{"formula": "MoAsTe", "sg": "No. 194", "xc": "r2SCAN+rVV10", "volume [Å³ per atom]": 22.2}
{"formula": "Cs6HgBi2", "sg": "No. 225", "xc": "r2SCAN+rVV10", "volume [Å³ per atom]": 50.9}
{"formula": "ThVN3", "sg": "No. 46", "xc": "r²SCAN", "volume [Å³ per atom]": 11.8}
{"formula": "SrTiN2", "sg": "No. 129", "xc": "r²SCAN", "volume [Å³ per atom]": 14.5}
{"formula": "MgCuSb", "sg": "F-43m", "xc": "r2SCAN+rVV10", "volume [Å³ per atom]": 21.5, "observed": "volume 19.55 Å³/atom (diffraction)"}
{"formula": "Mg3Si2O5(OH)4", "sg": "No. 157", "xc": "r2SCAN+rVV10", "volume [Å³ per atom]": 9.8, "observed": "volume 9.89 Å³/atom (diffraction)"}
{"formula": "Na2HgSiS4", "sg": "No. 82", "xc": "r²SCAN", "volume [Å³ per atom]": 24.3}
{"formula": "AlGeP", "sg": "No. 44", "xc": "HSE06", "volume [Å³ per atom]": 21.4}
{"formula": "Rb2(N3)(OCN)", "sg": "No. 42", "xc": "r2SCAN+rVV10", "volume [Å³ per atom]": 17.8}
{"formula": "LiCeGe", "sg": "No. 189", "xc": "r²SCAN", "volume [Å³ per atom]": 23.0}
{"formula": "MgHfAs2", "sg": "No. 166", "xc": "r²SCAN", "volume [Å³ per atom]": 20.5}
{"formula": "CsGaI4", "sg": "P4/n", "xc": "r2SCAN+rVV10", "volume [Å³ per atom]": 42.6}